{"formula": "SrCuYSe3", "sg": "P21/m", "xc": "PBEsol+U", "computed electronic band gap [eV]": 0.86}
{"formula": "orthorhombic ordered ZnS0.8Te0.2", "sg": "Imm2", "xc": "LDA", "computed electronic band gap [eV]": 0.89}
{"formula": "hexagonal MoTe2", "sg": "P-6m2", "lab value": "MoTe2 (P63/mmc): band gap 0.94 eV (room-temperature photoluminescence)", "xc": "PBEsol+DMFT", "computed electronic band gap [eV]": 0.94}
{"formula": "V10CoNi", "sg": "C2/m", "xc": "HSE06", "computed electronic band gap [eV]": 0.00}